DFT results

Compound  Space group  Case  Theory  Remark  Result  expt.
Hf1 O4 Zn2  Pbam, #55  (010) facet, 4.8 Å thick film  GGA-PBEsol  -  E_vac − E_CBM 3.1 eV  -
Ag5 Sn1  Cmmm, #65  (100) facet, 4.2 Å thick film  r2SCAN meta-GGA  -  work function 4.1 eV  -
Cl6 Na2 Zr1  R-3, #148  -  r2SCAN+D3(BJ)-ATM  -  ΔEf -2.2 eV/atom  Cl6 Na2 Zr1 (P-3m1): formation enthalpy = -1835 kJ/mol (298 K)
Bi3 In3 Se1 Te5  Cm, #8  -  GGA-PBEsol  -  calculated density 7.243 g/cc; mean NN distance 3.102 angstrom; a 7.500 angstrom; b-axis length 13.00 angstrom; lattice constant c 8.329 angstrom; lattice parameter β (conventional cell) 107.6 °  -
KBiSe2  R3m  (11-20) surface, 8.4 Å film  HSE06 hybrid DFT  -  theoretical bandgap 2.5 eV  bulk KBiSe2 (R-3m): band gap = 1.09 eV (powder, diffuse reflectance)
Ba1 Se3  Cmcm, #63  (001) facet, 11.7 Å thick film  HSE06 hybrid DFT  -  E_vac − E_CBM 3.5 eV  -
Sb2 Te3  C2/m, #12  -  PET-OMat-S+D3(BJ) (machine-learned potential)  -  bulk modulus K 25 GPa  Sb2 Te3 (alpha, rhombohedral, R-3m): bulk modulus = 36.1 GPa (powder, equation of state from earlier experiments)
Al2 Ca2 Ga1  C2/m, #12  (010) facet, 4.5 Å thick film  HSE06 hybrid DFT  doubtful: it includes the strain energy of another functional's geometry  surface energy γ 0.9 J m-2  -